First-principles data

According to DD-r²SCANH, Al₅GaPAs₅ (P3m1) (-1.2% biaxial strain in the (0001) plane) has a calculated bandgap energy of 2.22 eV.
According to HSE, Ag₂Ge₄Sb₅As (Cm) has a calculated bandgap energy of 0.00 eV.
According to LDA (VWN), cubic spinel cadmium indium oxide (+2.4% biaxial strain in the (111) plane, other dimensions held) has a calculated bandgap energy of 0.72 eV.
At the HSE level, PbTiMg₂ (C2/m) shows a calculated bandgap energy of 0.00 eV.
According to r²SCAN+rVV10+SOC, InAl4Sb5 (Cm) (on the lattice of GaAl4Sb5) has a calculated bandgap energy of 1.11 eV.
According to B1WC, copper cadmium germanium selenide (Cu₂CdGeSe₄) (I4̄) (on the lattice of Cu2ZnGeSe4) has a calculated bandgap energy of 1.10 eV. In experiments on unstrained Cu2CdGeSe4 (α, stannite type, I-42m), the band gap is 1.2 eV.
According to GGA-PBEsol, InSrBa₂C (P4/mmm) (on the lattice of Ba2SrInO) has a calculated bandgap energy of 0.00 eV.
At the rev-vdW-DF2 level, NiCuSb2 (P-3m1) (-2% biaxial strain in the (11-20) plane) shows a calculated bandgap energy of 0.00 eV.
According to HSE, AgPt₂Zr (I4/mmm) has a calculated bandgap energy of 0.00 eV.
At the HSE level, MgGa2Se4 (I-42m) (on the lattice of MgAl2Se4) shows a calculated bandgap energy of 2.21 eV. In the lab, unstrained MgGa2Se4 (defect chalcopyrite-like, tetragonal, I-4) shows a band gap of 2.96 eV (powder, 300 K, UV-Vis-NIR diffuse reflectance).
According to r²SCAN, Zn₃Pt₂Rh (P4/mmm) has a calculated bandgap energy of 0.00 eV.
According to GW (G₀W₀@PBE), rock-salt sodium bromide (-2% uniaxial strain along [110]) has a calculated bandgap energy of 6.72 eV. In the lab, unstrained NaBr (rock-salt, Fm-3m) shows a band gap of 7.5 eV (approximate).